Calculated properties

r²SCAN gives RhIrAl2 (P4/mmm) a K0 of 232 GPa.

MACE-MPA-0+D3(BJ) (machine-learned potential) predicts that perovskite potassium vanadium trifluoride (Pm3̄m) (remark: not the ground state) has a frequency of the lowest Γ-point optical mode (negative values denote imaginary frequencies) of 95.12 1/cm.

LDA predicts that rhombohedral TiCrC₂ (R3̄m) has a N(E) within ~0.2 eV of EF of 0.513 states/eV per atom and a ⟨vF⟩ of 2.714 10⁵ m/s.

GGA-PBEsol predicts that CrB-type calcium monosilicide (Cmcm) has a N(E) within ~0.2 eV of EF of 0.464 states/eV per atom, a ⟨vF⟩ of 3.732 10⁵ m/s, a G_Hill of 40.94 GPa, a polycrystalline Young's modulus (Hill) of 99.06 GPa, a Voigt-Reuss-Hill Poisson ratio ν_VRH of 0.210 and a longitudinal acoustic velocity (polycrystalline average) of 6.741 km/s.

r²SCAN predicts that rhombohedral ZrMoSi₂ (R3̄m) has a θD from the mean sound velocity of 391.1 K.

RPBE predicts that cubic Hf₃Ti (Pm3̄m) has an average volume per atom of 21.9 Å3/atom.

GGA-PBEsol gives ε-zirconium dihydride (I4/mmm) a cell length a of 3.514 angstrom, a unit-cell edge length c of 4.337 angstrom, a theoretical density of 5.781 g/cm3 and an average nearest-neighbor distance of 2.065 angstrom. Experiment gives it a = 3.519 Å (tetragonal, 298 K, body-centred tetragonal cell) and a density of 5.47 g/cm³.

GGA-PBEsol predicts that hexagonal TaNbN₂ (P6̄m2) has a K0 of 350 GPa.

GGA-PBEsol gives TiTaVC2 (R3m) a ρ0 × λ (∥ c) of 20.40 10⁻¹⁶ Ω m².

LAK predicts that cubic zinc telluride (ZnTe) (F4̄3m) has an average volume per atom of 30.0 Å3/atom. Experimentally, it has a volume of 28.22 Å³/atom (diffraction).

GGA-PBE gives cubic CdZn₃O₄ (P4̄3m) (on the lattice of MgZn3O4) a hole conductivity effective mass (directional harmonic mean) of 0.240 m_e.

LDA predicts that zircon-type hafnium silicate has a formation energy of -3.64 eV per atom. Measurements on it find a formation enthalpy of -2050.6 kJ/mol (hafnon (zircon structure), 298 K, drop solution calorimetry).

GGA-PBEsol predicts that F2Pb (Fm-3m) has a formation energy of -2.36 eV per atom. Experimentally, F2Pb (Fm-3m) has a formation enthalpy of -675.99 kJ/mol (β, 298.15 K).

MACE-MPA-0 (machine-learned potential) predicts that fluorite-type titanium hydride (-1.5% biaxial strain in the (001) plane) has an energy relative to the unstrained structure of 1.992 meV/atom and a half-trace of the in-plane stress tensor (compression negative) of -3.034 GPa.

SCAN gives L21 ZrNi₂Al (on the lattice of ZrNi2Ga) a magnetization M of 0.00 μB per atom.

r²SCAN predicts that hcp yttrium (P6₃/mmc) (-1.5% biaxial strain in the (11-20) plane) has an electron-phonon coupling constant λ of 0.727 and an electron mean free path λ (300 K) of 2.015 nm. As measured, unstrained Y (α, P63/mmc) has an electron–phonon coupling constant of 0.3.